| Crystal | Space group | Case | expt. | Theory | Remark | Highest optical phonon frequency at Γ [cm-1] |
|---|---|---|---|---|---|---|
| TaP | P6_3/mmc | - | TaP (non-centrosymmetric body-centred tetragonal (NbAs type), I41md): highest zone-centre phonon 410.9 cm⁻¹ (single crystal, 300 K, polarized micro-Raman) | GGA-PBE | without LO-TO splitting | 414 |
| CuPt-ordered In0.5Ga0.5P | - | - | In0.5Ga0.5P (alloy, F-43m): highest zone-centre phonon 372 cm⁻¹ (infrared transmission) | r²SCAN | without LO-TO splitting | 358 |
| rock-salt AgCl | Fm-3m | +3% uniaxial strain along [001] | unstrained AgCl (Fm-3m): highest zone-centre phonon 119 cm⁻¹ (25 K, far-infrared reflection) | r²SCAN+D4 | without LO-TO splitting | 135 |
| ordered CsBa1.5Sr1.5 | R3m | - | - | PET-OMat-S (machine-learned potential) | without LO-TO splitting | 70 |